DFT results

[AM05] Hf4Co2SnSb [P-1] (remark: doubtful: it includes the strain energy of another functional's geometry): energy of formation = -0.45 eV per atom
[LDA] Mo3Co [Pm-3n] (remark: doubtful: it includes the strain energy of another functional's geometry): energy of formation = 0.07 eV per atom
[GAM] In3GaAs2Sb2 [Amm2]: elastic Debye temperature = 218.0 K
[HSE06] Ga2AlN3(110) [C2221], 8.5 Å film: calculated smallest direct gap = 0.755 eV [experiment: Ga2AlN3 (alloy, P63mc): band gap = 4.09 eV (film, photoluminescence peak)]
[PBEsol] GePbC [P-3m1]: volume = 20.1 Å³ per atom
[r2SCAN+rVV10] Pb7HgTe8 [Pmmm], bismuth dopant on a tellurium site (Bi_Te) (site 1 of 5), 1 in 16: substitution energy = 1.60 eV
[r2SCAN] Mn8V3FeAl4 [Pm-3m] (remark: doubtful): density of states within about 0.4 eV of the Fermi level = 0.462 states/eV per atom, spin polarisation near the Fermi level = 16.00 %, largest spin moment on one atom = 3.252 μB, energy of mixing from Mn2FeAl and Mn2VAl in the Fm-3m structure = -1.753 meV/atom
[HSE12s] Ta5Si3 [Fmmm]: density of states within about 0.4 eV of the Fermi level = 0.292 states/eV per atom
[r2SCAN] TaTiWMo5 [P42/mmc]: density = 11.65 g/cm³, mean distance to the nearest neighbour = 2.734 Å, lattice constant a = 6.340 Å, lattice constant c = 6.329 Å, mean distance from W to its 8 nearest neighbours = 2.723 Å, mean distance from Ti to its 8 nearest neighbours = 2.744 Å
[HSE06] Sc2Pd2Sn [P4/mbm], gallium dopant on a tin site (Ga_Sn), 1 in 6: substitution energy = 0.43 eV
[PBEsol] Zr4NS(110) [I41md], 8.4 Å film: surface energy = 1.95 J/m²
[PBEsol] Co3Ni3In2 [Fmmm]: mean distance from Co to its 12 nearest neighbours = 2.609 Å
[r2SCAN] SrNi4In2(101) [I4/mcm], 13.8 Å film: density of states within about 0.2 eV of the Fermi level = 0.827 states/eV per atom
[evGW0@PBEsol] CdBiO3 [R3]: calculated band gap = 1.77 eV
[r2SCAN+SOC] TiPtNiZn [I-4m2], hafnium dopant on a titanium site (Hf_Ti), 1 in 8 (remark: doubtful: it includes the strain energy of another functional's geometry): substitution energy = 0.00 eV
[r2SCAN] W2SiN [P2]: volume = 12.8 Å³ per atom